DFT results

Compound  Space group  Case  Method  Volume per atom [Å3/atom]  lab value
As2 Ga1 In6 P5  I4mm  -  DFT-r2SCAN  21.2  -
Al1 Mn7 Sc4  P-3m1  under uniaxial strain of -3% in the [11-20] direction  DFT-PBEsol  13.6  -
ordered Hf0.75Ti0.25O2  Pmm2  -  DFT-PBE  11.0  -
TiSiC2  P3m1  +1.5% biaxial strain in the (0001) plane  r2SCAN+rVV10  11.8  -
Al2 C2 Cr3 Ti1  P3m1  -  PET-OMat-S (machine-learned potential)  11.8  -
Ga1 P1  R-3m  -2.4% isotropic strain within the (10-10) plane  GFN1-xTB (tight binding)  22.9  unstrained Ga1 P1 (F-43m): volume 20.24 Å³/atom (diffraction)
Ti2TaNbN4  P2/m  at 8 GPa  DFT-PBE  9.9  -
Ba1 Se1 Te1  Fmmm  +0.5% isotropic strain within the (010) plane  PET-OMat-S (machine-learned potential)  36.8  -